cubic LaPt (110) [Fm-3m] (8.4 Å thick film) was studied in vdW-DF-cx, where its calculated band gap equals 0.00 eV. When bulk LaPt (Cmcm) is measured, the band gap is 0 eV (a metal, no gap).
The (10-10) surface of hcp Ba [P63/mmc] (7.5 Å film) was studied in TM, where its calculated band gap equals 0.00 eV. Experimentally, bulk Ba (Im-3m) has a band gap of 0 eV (a metal, no gap).
Within HSE06 hybrid DFT, tetragonal ordered Ta3W0.5Mo0.5 (100) [I4/mmm] (4.6 Å thick film) is found to have a work function of 4.72 eV.
Within r2SCAN meta-GGA, monoclinic Ca2LaYGa4Si2Ge2 [C2/m] is found to have a volume of 22.1 Å³ per atom.